Computed values

HSE06@PBE gives GeSi5C5Sn (R3) (+1% biaxial strain in the (0001) plane) a calculated band gap of 2.30 eV.
DFT-PBEsol gives PtIrSi2 (Pm) (in the unit cell of PtNiSi2) a calculated band gap of 0.00 eV.
B3PW91 gives 2H-WSe2 (P63/mmc) (+1.5% shear strain between [1-100] and [0001]) a calculated band gap of 1.79 eV. Measurements on unstrained WSe2 (P63/mmc) find a band gap of 1.2 eV (indirect).
r2SCAN0 gives ordered HgS0.8Se0.2 (R3m) a calculated band gap of 0.82 eV.
r2SCAN+D3(BJ) predicts that orthorhombic SiSe2 (Ibam) (+0.5% biaxial strain in the (100) plane) has a calculated band gap of 2.06 eV. As measured, unstrained SiSe2 (phase not stated) has a band gap of 2.4 eV.
PBE0 predicts that FePdAs2Se2 (P21) (at 10 GPa) has a calculated band gap of 1.76 eV.
HSE06+D3(BJ)-ATM gives KBiTi2O6 (Fm-3m) (at 2 GPa) a calculated band gap of 2.90 eV. Experiment gives K0.5Bi0.5TiO3 (alloy, P4mm) at ambient pressure an optical gap of 3.01 eV (ceramic, direct-gap Tauc plot, UV-visible Tauc plot).
DFT (LDA) gives V3Ge (P63/mmc) a calculated band gap of 0.00 eV. In experiments on V3Ge (Pm-3n), the band gap is 0 eV (a metal, no gap).